First-principles data

We ran SevenNet-l3i5 (machine-learned potential) on Sn₂ZnGeO₄ in Cm, No. 8 and found that its E_form is -1.19 eV/atom.

We ran GW (G0W0@PBE) on zinc-blende Si₀.₅Ge₀.₅ (biaxially strained by -1.6% in the (110) plane) and found that its calculated direct band gap is 2.624 eV.

When Cd2SeTe in P3m1 is calculated with WC, the E_form is -0.44 eV/atom.

When AlB₅N₄Sb₂ in P3m1, No. 156 is calculated with LDA, the density of states within about 0.4 eV of the Fermi energy is 0.369 states/eV per atom.

Measurements on Mg0.5Zn0.5O (alloy, P63mc) find a band gap of 4.5 eV (film). When ordered Mg₀.₅Zn₀.₅O in C2/m, No. 12 is calculated with GGA-PBEsol, the calculated E_gap is 2.14 eV.

When PbAl₂GaMn₂ in P4mm, No. 99 is calculated with LDA, the net magnetic moment μ is 0.66 μ_B/atom.

When LiAlSi2N4 in I-4 is calculated with PET-OMAD-S+D3(BJ) (machine-learned potential) (remark: without LO-TO splitting), the highest Γ-point phonon frequency is 872 cm^-1.

When TiSi (Pnma) is measured, the band gap is 0 eV (metallic, no gap). When B27 titanium monosilicide is calculated with vdW-DF-C09, the calculated E_gap is 0.00 eV.

We ran GGA-PBE on MoRu2Al in Fm-3m (on the lattice of TaRu2Al) and found that its ⟨d_NN⟩ is 2.677 Å and its average distance from the Mo site to its 8 nearest neighbors is 2.677 Å.

When Sn₂Pb₂Se₂TeS in P4/mmm, No. 123 is calculated with GGA-PBE, the E_form is -0.43 eV/atom.

When Zr₂CSn MAX phase in P6₃/mmc, No. 194 (-0.8% [11-20] uniaxial strain) is calculated with r²SCAN, the density of states within about 0.2 eV of the Fermi energy is 0.383 states/eV per atom, the strain-induced change in total energy is 0.767 meV atom⁻¹ and the σ (uniaxial, tension positive) is -1.597 GPa.

We ran LDA on ordered InP₀.₆₂₅As₀.₃₇₅ in Pm, No. 6 and found that its average volume per atom is 25.9 A^3/atom.